r2SCAN run on Sn8PdSr15O32 (Pm) finished: mean atomic volume = 14.9 Å^3/atom
r2SCANh run on Rh2Ga27In3O48 (P1) finished: mean atomic volume = 10.7 Å^3/atom
r2SCAN run on Hf8N (Pnnm) finished: mean atomic volume = 20.3 Å^3/atom
r2SCAN run on In2Zn5Cu4Ca (P4/mbm) finished: mean atomic volume = 15.6 Å^3/atom
r2SCAN run on Zn9Mg34Nd3Ca9Li3 (R3m) finished: mean atomic volume = 23.7 Å^3/atom
r2SCAN+rVV10 run on Hg3Te2S (P-4m2) finished: mean atomic volume = 31.4 Å^3/atom
r2SCAN run on AlAg2LaS4 (I222) finished: mean atomic volume = 21.6 Å^3/atom
r2SCAN+rVV10 run on LiAsTeO6 (P-421m) finished: mean atomic volume = 9.7 Å^3/atom
r2SCAN run on TiLaSbO6 (P-1) finished: mean atomic volume = 13.6 Å^3/atom
r2SCAN+rVV10 run on Pa3NaO8 (R-3m) finished: mean atomic volume = 13.5 Å^3/atom
r2SCAN run on ThTl2Te3 (C2/m) finished: mean atomic volume = 38.0 Å^3/atom
r2SCAN run on KLaHf2Te2O12 (Pc) finished: mean atomic volume = 13.5 Å^3/atom
HSE06 run on delafossite AgAlO2 (R-3m) finished: mean atomic volume = 11.0 Å^3/atom; vs expt.: AgAlO2 (P63/mmc): volume 11.09 Å³/atom (diffraction)
r2SCAN+rVV10 run on InMg2NaTe4 (Pmn21) finished: mean atomic volume = 35.5 Å^3/atom
r2SCAN+D4 run on Lu2YC (Immm), no spin finished: mean atomic volume = 23.5 Å^3/atom
HSEsol run on In16Ag16TeSe16S15 (P1) finished: mean atomic volume = 25.7 Å^3/atom